Simulation summary

rSCAN gives the (100) surface plane of ordered TiSi0.5Ge0.5 (Pmn21, No. 31) (7.3-Å-thick slab) a calculated bandgap of 0.00 eV. r²SCAN predicts that a sheet of HfSn2S5Se has a calculated bandgap of 0.90 eV. HSEsol gives a (0001) film of AgCu3O2 (≈12-Å-thick layer with the outermost O substituted by S, indices in the ordered crystal's lattice basis) a calculated bandgap of 2.14 eV. HSE06@PBE predicts that the (110) surface of zinc-blende MgSe (F-43m) (6.3 Å film) has a calculated bandgap of 3.51 eV. In experiments on bulk MgSe (zinc blende, F-43m), the band gap is 4.05 eV (300 K). GLLB-SC gives a (11-20) film of CdS (thickness ~8 Å, Te replacing the outermost S atoms) a calculated bandgap of 3.40 eV. r²SCAN+rVV10 predicts that Fe2Co2PdPtNi2 (R3m, No. 160) has a calculated bandgap of 0.00 eV. PBE0@PBE predicts that Rb4GeS4 (P-43m, No. 215) has a calculated bandgap of 4.10 eV. GLLB-SC gives BN (P-6m2, No. 187) a calculated bandgap of 7.24 eV. Experiment gives it an optical gap of 6.04 eV (deep-UV cryogenic micro-photoluminescence of the exciton). HSE06@PBE gives La2SO6 (C2/c, No. 15) a calculated bandgap of 7.64 eV. When it is measured, the band gap is 5.3 eV (monoclinic). PBE0@PBE predicts that the (11-20) surface of CdZnTe2 (P3m1) (6.6 Å film) has a calculated bandgap of 3.38 eV. PBEsol predicts that the (110) surface plane of Li2AgSn (F-43m, No. 216) (9.3-Å-thick slab) has a calculated bandgap of 0.00 eV. LDA predicts that Ca2GeSn3O6 (Cm, No. 8) has a calculated bandgap of 1.54 eV.